DFT results

When Zn3CdSe2Te2 in No. 160 (ε_[11-20] = +0.75%, uniaxial) is calculated with GGA-PBEsol, the lowest optical phonon frequency at Γ (imaginary shown as negative) is 27.23 1/cm.

We ran GGA-PBEsol on BaPdZnIn in R3m and found that its lowest optical phonon frequency at Γ (imaginary shown as negative) is 60.79 1/cm.

When AgCu3O2 in P2 is calculated with GGA-PBEsol, the lowest optical phonon frequency at Γ (imaginary shown as negative) is 28.11 1/cm.

We ran HSE on BaMgPt2Si (barium magnesium platinum silicide) in No. 119 and found that its lowest optical phonon frequency at Γ (imaginary shown as negative) is 69.81 1/cm.

We ran HSE on ZrRuPdGa intermetallic in No. 119 and found that its lowest optical phonon frequency at Γ (imaginary shown as negative) is 139.7 1/cm.

We ran r²SCAN on V3C4 (vanadium carbide) in No. 71 (fixed V3B4 cell) and found that its lowest optical phonon frequency at Γ (imaginary shown as negative) is 92.86 1/cm.

When ZrCl4 in I-42m (at 2 GPa) is calculated with r²SCAN+D3(BJ), the lowest optical phonon frequency at Γ (imaginary shown as negative) is 91.10 1/cm.

When BaIn2 intermetallic in No. 74 (under biaxial strain of -0.75% in the (001) plane) is calculated with HSE, the lowest optical phonon frequency at Γ (imaginary shown as negative) is 62.31 1/cm.

When Be6S5O in No. 157 (under biaxial strain of +1.6% in the (0001) plane) is calculated with r²SCAN+D3(BJ), the lowest optical phonon frequency at Γ (imaginary shown as negative) is 182.6 1/cm, the ε_∞ (isotropic average) is 4.858, the n_avg (long-wavelength limit, mean over directions) is 2.204 and the extraordinary minus ordinary refractive index is 0.014.

We ran r²SCAN on ScTaO4 in I-4m2 and found that its lowest optical phonon frequency at Γ (imaginary shown as negative) is 107.0 1/cm, its isotropic average of the lattice thermal conductivity tensor at 300 K is 13.47 W/mK, its lattice thermal conductivity perpendicular to the c axis at 300 K is 17.90 W/mK and its orientation-averaged phonon thermal conductivity at 300 K for isotopically pure material is 13.48 W/mK.

We ran GGA-PBEsol on In3BP2Sb2 in No. 8 and found that its lowest optical phonon frequency at Γ (imaginary shown as negative) is -129.4 1/cm.

We ran rev-vdW-DF2 on 1T-NbTe2 in No. 164 and found that its lowest optical phonon frequency at Γ (imaginary shown as negative) is 106.5 1/cm.

When Hg3ZnSe4 (mercury zinc selenide) in No. 160 (biaxially strained by +2% in the (11-20) plane, cell otherwise fixed) is calculated with r²SCAN, the lowest optical phonon frequency at Γ (imaginary shown as negative) is 20.51 1/cm.

We ran r²SCAN+D3(BJ) on VS2 (vanadium sulfide) in No. 166 (under biaxial strain of +0.8% in the (0001) plane) and found that its lowest optical phonon frequency at Γ (imaginary shown as negative) is 177.6 1/cm.

We ran PET-OMAD-S (machine-learned potential) on IrCuZnAl intermetallic in No. 119 (fixed IrCuZnGa cell) and found that its lowest optical phonon frequency at Γ (imaginary shown as negative) is 119.2 1/cm.

When CsPb2F5 (cesium lead fluoride) in No. 139 (ε_[100] = -1.6%, uniaxial) is calculated with r²SCAN, the lowest optical phonon frequency at Γ (imaginary shown as negative) is 52.74 1/cm, the ε_∞ (isotropic average) is 3.133 and the n_avg (long-wavelength limit, mean over directions) is 1.770.

When MgHf2Au3 intermetallic in No. 123 (under 7.5 GPa pressure) is calculated with r²SCAN, the lowest optical phonon frequency at Γ (imaginary shown as negative) is 59.44 1/cm.

We ran HSE on RbOsF6 (rubidium osmium fluoride) in No. 166 (fixed CsOsF6 cell) and found that its lowest optical phonon frequency at Γ (imaginary shown as negative) is 20.07 1/cm.

We ran EAM (force field) on beta-Cu3Ti (ε_[100] = -1.5%, uniaxial) and found that its lowest optical phonon frequency at Γ (imaginary shown as negative) is 79.22 1/cm.

We ran GFN1-xTB (tight binding) on Si3CGe2 in I-4m2 and found that its lowest optical phonon frequency at Γ (imaginary shown as negative) is 87.61 1/cm.

We ran PET-MAD-S 1.6+D3(BJ) (machine-learned potential) on In5NP2As2 in R3m and found that its lowest optical phonon frequency at Γ (imaginary shown as negative) is 33.08 1/cm.

When Ba2SrO3 (barium strontium oxide) in No. 63 is calculated with GGA-PBEsol, the lowest optical phonon frequency at Γ (imaginary shown as negative) is 87.02 1/cm, the ε_∞ (isotropic average) is 4.493 and the n_avg (long-wavelength limit, mean over directions) is 2.120.

We ran GGA-PBEsol on Y2ScSi6 in P6/mmm and found that its lowest optical phonon frequency at Γ (imaginary shown as negative) is 65.96 1/cm.

When Ag2CdZrO4 (silver cadmium zirconium oxide) in No. 82 is calculated with GGA-PBEsol, the lowest optical phonon frequency at Γ (imaginary shown as negative) is -28.21 1/cm.

When HfCu2 intermetallic in No. 191 (under biaxial strain of +0.75% in the (0001) plane) is calculated with HSE, the lowest optical phonon frequency at Γ (imaginary shown as negative) is 111.5 1/cm.

We ran PET-OMat-S (machine-learned potential) on InAlP2 (indium aluminum phosphide) in No. 122 and found that its lowest optical phonon frequency at Γ (imaginary shown as negative) is 80.54 1/cm.

When Ti2CSi in No. 44 is calculated with PET-MAD-S 1.6 (machine-learned potential), the lowest optical phonon frequency at Γ (imaginary shown as negative) is 234.1 1/cm.

We ran SevenNet-0 (machine-learned potential) on Ta5Rh2 intermetallic in No. 139 and found that its lowest optical phonon frequency at Γ (imaginary shown as negative) is 51.97 1/cm.

We ran MACE-MPA-0 (machine-learned potential) on VMo3Cu4Al4 intermetallic in No. 107 (under 8 GPa pressure) and found that its lowest optical phonon frequency at Γ (imaginary shown as negative) is -26.76 1/cm.

We ran r²SCAN on KNaNb2O6 (potassium sodium niobium oxide) in No. 6 and found that its lowest optical phonon frequency at Γ (imaginary shown as negative) is 43.08 1/cm, its ε_∞ (isotropic average) is 4.840 and its n_avg (long-wavelength limit, mean over directions) is 2.200. Measurements on KNaNb2O6 (alloy, Amm2) find an electronic permittivity of 4.8 (99% dense, 295 K, oscillator fit to infrared reflectivity and THz spectra). Measurements on Na0.5K0.5NbO3 (alloy, Amm2) find a refractive index of 2.23 (film, at 670 nm, along c, 298 K, approximate value, waveguide refractometry).

When Ti4N5 (titanium nitride) in No. 87 is calculated with r²SCAN, the lowest optical phonon frequency at Γ (imaginary shown as negative) is 89.08 1/cm.

We ran GGA-PBEsol on MgTi2C (magnesium titanium carbide) in No. 160 and found that its lowest optical phonon frequency at Γ (imaginary shown as negative) is 114.3 1/cm, its phonon contribution to the basal-plane electrical resistivity at 300 K is 19.11 μΩ-cm, its phonon-limited resistivity along the c axis at 300 K is 45.54 μΩ-cm, its dimensionless electron–phonon coupling λ_el-ph is 0.247 and its electron mean free path λ (300 K) is 7.196 nm.